Computed values

Task: estimate the r²SCAN+rVV10 result for SnPbSeS (Pmn21).
Answer: total magnetic moment per atom 0.00 Bohr magnetons per atom

Q: What does DFT-r2SCAN give for AlPd2Si2 (I4/mmm)?
A: The cell volume per atom is 16.0 Å^3/atom.

Q: What does HSEsol give for rock-salt calcium telluride (Fm-3m)?
A: The total magnetic moment per atom is 0.00 Bohr magnetons per atom.

Task: estimate the DFT-r2SCAN result for Sn2Pt2La (P63/mmc).
Answer: formation energy from the elements -0.91 eV per atom

Q: What does r²SCAN+U fit to orders give for VTiO4 (I41md)?
A: The Curie-Weiss temperature from energy mapping is 38 K.

Task: estimate the an optimally tuned hybrid (PBE-based, with a spin-orbit correction) result for Pb2CrO5 (C2/m).
Answer: computed difference between the minimum direct gap and the fundamental gap with the optimally tuned hybrid functional 0.33 eV

Task: estimate the HSEsol result for Li5Te2Br (P3m1).
Answer: computed smallest direct gap 3.46 eV, density 3.30 g/cm3 and signed distance to the hull of all other phases (positive above) 32 meV/atom

Q: What does DFT-r2SCAN give for PdTiGe (F-43m)?
A: The total magnetic moment per atom is 0.00 Bohr magnetons per atom.

Task: estimate the DFT-r2SCAN result for rock-salt lead selenide (Fm-3m).
Answer: total magnetic moment per atom 0.00 Bohr magnetons per atom

When PbGeO3 (Pm-3m) is measured, the bulk modulus is 196 GPa (powder, Birch-Murnaghan fit to diamond-anvil-cell P-V data).
Q: What does r²SCAN+rVV10 give for lead metagermanate (R-3)?
A: The bulk modulus B is 47 GPa.

Task: estimate the DFT-r2SCAN result for Al2FeZr4 (Cmmm) (remark: the magnetic order is undecided).
Answer: largest atomic magnetic moment 2.81 Bohr magnetons, volume magnetization μ_0M 0.00 T, magnitude of the spin polarisation P at the Fermi energy 0.0 % and E(lowest non-FM order) − E(FM) -1 meV per magnetic atom

Task: estimate the DFT-HSE06 result for KInMo2O8 (R-3).
Answer: computed smallest direct gap 5.41 eV

Task: estimate the DFT-r2SCAN result for La4Pt11Au3 (R-3m).
Answer: bulk modulus B 161 GPa

When Cr2SrO4 (Pmmn) is measured, the volume is 12.51 Å³/atom (diffraction).
Task: estimate the DFT-r2SCAN result for Cr2SrO4 (Fd-3m).
Answer: cell volume per atom 12.5 Å^3/atom

Q: What does r²SCAN+rVV10, calibrated give for NaSnC6 (P-1) (element: Sn)?
A: The isomer shift δ(¹¹⁹Sn) is 2.24 mm/s.

Q: What does r²SCAN+rVV10 give for MoBr2Cl (Cmc21)?
A: The largest atomic magnetic moment is 1.66 Bohr magnetons, the volume magnetization μ_0M is 0.00 T and the E(lowest non-FM order) − E(FM) is -218 meV per magnetic atom.